DFT results

Q: What does DFT (LDA) give for Te3TiZr(010) surface (P2_1/m) (film thickness 7.6 Å)?
A: The ionization energy is 4.8 eV.

Task: estimate the MS1 result for GeN2OSi(010) surface (Cc) (film thickness 11.3 Å).
Answer: ionization energy 6.7 eV

Q: What does r2SCAN+SOC give for Ge substituting for Sn (site 2 of 2) in SnSi3 (P3m1) (1 in 8)?
A: The substitution energy is -0.4 eV.

Task: estimate the hybrid DFT (HSE06) result for S5SeSr6(010) surface (C2/m) (film thickness 6.4 Å).
Answer: ionization energy 4.2 eV

Q: What does DFT (LDA) give for MnTe4 (P4/mcc) (remark: not the ground state)?
A: The magnetic moment is 0.6 μB per atom.

Task: estimate the DFT-PBEsol result for BaSnZn (Cmc2_1).
Answer: volume 30 Å³ per atom
Experimentally, BaSnZn (P63/mmc) has a volume of 31.37 Å³/atom (diffraction).

Q: What does DFT-PBEsol give for the neutral neptunium vacancy in neptunium diarsenide (P4/nmm) (supercell size: 24 atoms) (remark: doubtful)?
A: The net spin moment of the cell is 19.16 μB.

Task: estimate the DFT (LDA) result for a lead-on-chromium substitution (next to 2 Br and 4 Te) in a sheet of ordered CrTeBr0.5I0.5 (1 out of 12) (remark: doubtful).
Answer: work function 5.8 eV

Task: estimate the PET-OMat-S+D3(BJ) (machine-learned potential) result for a phosphorus-on-selenium substitution (site 3 of 4) in S2Se2SnTi (P3m1) (1 out of 16).
Answer: substitution energy 1.4 eV

Q: What does vdW-DF2 give for Ti substituting for Ta in TaRhAl2 (P4/mmm) (1 in 8)?
A: The density of states within about 0.4 eV of the Fermi level is 0.348 states/eV per atom.

Task: estimate the Stillinger-Weber (force field) result for ordered Hg0.5Zn0.5Se0.25Te0.75 (P3m1).
Answer: elastic constant C44 15.63 GPa, Poisson's ratio (Hill average) 0.337, longitudinal speed of sound in a polycrystal 3.233 km/s, transverse speed of sound in a polycrystal 1.603 km/s and elastic Debye temperature 173.2 K

Task: estimate the hybrid DFT (HSE06) result for a sheet of cobaltic chloride (C2/m) (2 layers thick).
Answer: ionization energy 8.3 eV